DFT results

Task: estimate the PET-OMAD-S+D3(BJ) (machine-learned potential) result for GaAl3N4 [P3m1, trigonal] (under uniaxial strain of -0.8% in the [0001] direction).
Answer: volume 10 Å³/atom

Q: What does PET-MAD-S 1.6 (machine-learned potential) give for MgHfSi2O7 [C2] (-1.2% biaxial strain in the (010) plane)?
A: The energy relative to the unstrained cell is 2.618 meV/atom and the mean in-plane stress, positive in tension is -3.095 GPa.

Task: estimate the PET-OMAD-S+D3(BJ) (machine-learned potential) result for Cs2Au2I3Cl3 [Fmm2, orthorhombic] (under uniaxial strain of -3.6% in the [001] direction, other dimensions fixed).
Answer: energy relative to the unstrained cell 7.271 meV/atom and uniaxial stress, positive in tension -2.192 GPa

Task: estimate the r2SCAN result for an atomically thin sheet of HfSnS2Se2 (under an in-plane biaxial strain of +1.5%).
Answer: work function 6.3 eV

Task: estimate the MACE-MPA-0 (machine-learned potential) result for BaSrZr2O6 [Amm2] (remark: without LO-TO splitting).
Answer: top optical phonon 748 cm-1

Q: What does r2SCAN give for an atomically thin sheet of aluminum monoselenide (uniaxial strain of -0.75% parallel to the shortest primitive vector)?
A: The mean electron mass is 0.36 m_e.

Task: estimate the HSE06@PBE result for BaPbSn2O6 [P4/mmm, tetragonal] (shear strain of +2.4% between the [100] and [001] directions).
Answer: theoretical smallest direct gap 3.580 eV

Q: What does r2SCAN give for HfTiNb2Si4 [Pm, monoclinic] ((100) plane strained biaxially by +0.75%)?
A: The lattice constant a is 5.055 Å, the lattice constant b is 3.745 Å, the lattice constant c is 6.640 Å, the density is 6.929 g/cm³, the mean distance to the nearest neighbour is 2.513 Å and the shortest distance from Nb to its first shell of neighbours is 2.590 Å.

Task: estimate the PBE result for MnFeAlSb [P21, monoclinic] (under uniaxial strain of +3% in the [001] direction).
Answer: longest distance from Al to its first shell of neighbours 3.148 Å and mean transverse strain -0.635 %

Task: estimate the PBE result for RbNaH2O2 [Pm] (-3% uniaxial strain along [001], other dimensions held).
Answer: energy relative to the unstrained cell 1.341 meV/atom and uniaxial stress, positive in tension -0.795 GPa

Task: estimate the PBE result for matlockite (PbFCl) (under uniaxial strain of -3% in the [001] direction).
Answer: energy relative to the unstrained cell 1.899 meV/atom and uniaxial stress, positive in tension -0.997 GPa

Task: estimate the LDA result for Li4YTaO6 [C2].
Answer: theoretical band gap 3.9 eV

Task: estimate the optB88-vdW result for VTaSe4 [Cmmm] (+1.5% uniaxial strain along [001]).
Answer: net moment 0.3 μB/atom

Task: estimate the revPBE result for Tl2Te5 [I4/m] (remark: doubtful: the gap is so narrow that the bands may be inverted).
Answer: hole mass (harmonic mean over directions) 0.265 m_e

Q: What does PBE give for cubic niobium nitride?
A: The density of states within about 0.2 eV of the Fermi level is 0.501 states/eV per atom and the mean Fermi velocity is 8.146 10⁵ m/s.

Q: What does AM05 give for HfTiNb2C2N2 [P3m1, trigonal] (under uniaxial strain of +1% in the [11-20] direction)?
A: The volume is 11 Å³/atom.

Q: What does Tersoff (force field) give for silicon [C2/m, monoclinic] (under uniaxial strain of +2.4% in the [100] direction) (remark: without LO-TO splitting)?
A: The top optical phonon is 609 cm-1.
Measurements on unstrained Si (diamond, Fd-3m) find a highest zone-centre phonon of 520.2 cm⁻¹ (single crystal, 298 K, Raman scattering).

Task: estimate the PBEsol result for HfTeO4 [Cmmm, orthorhombic].
Answer: density 7.703 g/cm³, mean distance to the nearest neighbour 2.095 Å, lattice constant a 6.958 Å, lattice constant b 6.992 Å, lattice constant c 3.279 Å and mean distance from the Hf site to its 6 nearest neighbours 2.087 Å

Task: estimate the r2SCAN result for In4GaP5 [Imm2, orthorhombic].
Answer: lattice constant a 4.106 Å, lattice constant b 20.57 Å, lattice constant c 5.815 Å, density 4.625 g/cm³, mean distance to the nearest neighbour 2.479 Å and shortest distance from P to its first shell of neighbours 2.370 Å

Task: estimate the PBEsol result for Mg7ZnSe8 [Cmmm, orthorhombic].
Answer: bulk modulus 67 GPa

Q: What does vdW-DF-cx give for RhAl5 [Amm2, orthorhombic] (under uniaxial strain of +3% in the [010] direction)?
A: The density of states within about 0.2 eV of the Fermi level is 0.396 states/eV per atom.

Q: What does r2SCAN give for WMo3N4 [P63mc, hexagonal] (at a pressure of 2.5 GPa)?
A: The change in volume is -0.684 %.

Task: estimate the SevenNet-0 (machine-learned potential) result for Ge6S5Se [P2/m, monoclinic].
Answer: volume 21 Å³/atom

Q: What does r2SCAN give for Mo4SSe7 [P3m1, trigonal]?
A: The theoretical smallest direct gap is 1.095 eV.

Q: What does rev-vdW-DF2 give for PbGeO2 [Cm] (at 2 GPa)?
A: The longest distance from Ge to its first shell of neighbours is 1.979 Å and the change in volume is -6.164 %.

Task: estimate the r2SCAN result for monoclinic sodium carbonate ((001) plane strained biaxially by -0.75%).
Answer: volume 11 Å³/atom
Experiment gives unstrained Na2CO3 (C2/m) a volume of 11.56 Å³/atom (295 K, diffraction).

Task: estimate the LDA result for MgZnSe2 [P63mc] (at 4 GPa).
Answer: theoretical band gap 1.8 eV

Task: estimate the HSE06@PBE result for hexagonal GST [P-3m1, trigonal].
Answer: theoretical smallest direct gap 0.472 eV
Experiment gives it an optical gap of 0.5 eV (hexagonal).

Task: estimate the WC result for CdZn9 [Amm2, orthorhombic] ((001) plane strained biaxially by -1.5%) (remark: doubtful: the k-mesh, or the interpolation on it, may be too coarse).
Answer: density of states within about 0.2 eV of the Fermi level 0.212 states/eV per atom

Task: estimate the PBEsol result for Cd2SSe [Pm, monoclinic] (under uniaxial strain of -1% in the [100] direction).
Answer: lattice constant a 7.232 Å, lattice constant b 4.238 Å, lattice constant c 13.79 Å, density 5.281 g/cm³, mean distance to the nearest neighbour 2.551 Å and shortest distance from Cd to its first shell of neighbours 2.520 Å

Task: estimate the r²SCAN+rVV10 result for InB3N4 [Pmm2].
Answer: density of states within about 0.2 eV of the Fermi level 0.112 states/eV per atom

Q: What does PBEsol give for zinc-blende silver bromide?
A: The Poisson's ratio (Hill average) is 0.449, the longitudinal speed of sound in a polycrystal is 2.781 km/s, the transverse speed of sound in a polycrystal is 0.846 km/s and the elastic Debye temperature is 93.47 K.
Experimentally, AgBr (Fm-3m) has a longitudinal speed of sound of 3.06 km/s (low temperature, LA phonon velocity near zone centre) and a Debye temperature of 140 K (calorimetric, Debye fit near T = 0.3 theta). Experimentally, AgBr (rock salt, Fm-3m) has a Poisson's ratio of 0.399 (single crystal, 300 K, Hill average of measured single-crystal constants, ultrasonic pulse).